| compound | space group | observed | method | remark | calculated band gap [eV] |
|---|---|---|---|---|---|
| triclinic NiBiO3 | P-1, triclinic | band gap = 1.1 eV (triclinic distorted perovskite, powder, soft X-ray emission and absorption) | r2SCAN+U | - | 0.89 |
| monoclinic Hf2MnK2Te6 | C2/m, monoclinic | - | hybrid DFT (HSE06) | - | 1.14 |
| rock-salt GeS | - | GeS (orthorhombic, Pnma): band gap = 1.8 eV | hybrid DFT (HSE06) | - | 0.08 |
| monoclinic Zr2Se3 | P2_1/m, monoclinic | - | hybrid DFT (HSE06) | - | 0.09 |
| monoclinic C14H18I2N2 | P2_1/c, monoclinic | - | r2SCAN+rVV10 | - | 1.29 |
| cubic Cd3CaRb4Cl12 | Im-3m, cubic | - | hybrid DFT (HSE06) | - | 4.17 |
| orthorhombic ordered Hf0.75Ti0.25 | Imm2, orthorhombic | - | DFT (r2SCAN) | - | 0.00 |
| tetragonal MgDy2Ge2 | P4/mbm, tetragonal | - | hybrid DFT (HSE06) | 4f levels left out | 0.00 |
| triclinic C14H13N5O5 | P-1, triclinic | - | hybrid DFT (HSE06) | - | 2.57 |
| orthorhombic CeCl2F2 | Cmmm, orthorhombic | - | hybrid DFT (HSE06) | - | 2.13 |
| tetragonal Rh9Nb2Ti | P4/mmm, tetragonal | - | DFT (r2SCAN) | - | 0.00 |
| monoclinic Er2NdNa3Se6 | C2/m, monoclinic | - | r2SCAN+rVV10 | 4f levels left out | 2.16 |
| rhombohedral MnOF | R-3m, rhombohedral | - | hybrid DFT (HSE06) | - | 2.32 |
| monoclinic NaGdN4H8 | C2/c, monoclinic | - | DFT (r2SCAN) | - | 3.38 |
| KRaBiO4 | I4mm | - | hybrid DFT (HSE06) | - | 2.31 |
| CsHSeO3 | P-1 | - | hybrid DFT (HSE06) | - | 5.73 |
| triclinic C6H13N15O5 | P-1, triclinic | - | hybrid DFT (HSE06) | - | 3.91 |
| triclinic Mo13O33 | P1, triclinic | - | hybrid DFT (HSE06) | - | 0.59 |
| Ca2Pd5InGe2 | P4/mbm | - | DFT (r2SCAN) | - | 0.00 |
| tetragonal Rb5Fr2O2Br3 | I4/mmm, tetragonal | - | hybrid DFT (HSE06) | - | 1.76 |
| BaSr7Cu3Co5O24 | Cm | - | r2SCAN+U | - | 0.00 |
| monoclinic LiGeF5 | C2/c, monoclinic | - | hybrid DFT (HSE06) | - | 8.10 |
| orthorhombic ordered CsCuSe0.5S0.5 | Amm2, orthorhombic | - | hybrid DFT (HSE06) | - | 2.61 |
| monoclinic ordered Sr0.5Ca0.5YTe2 | P2/m, monoclinic | - | hybrid DFT (HSE06) | - | 0.00 |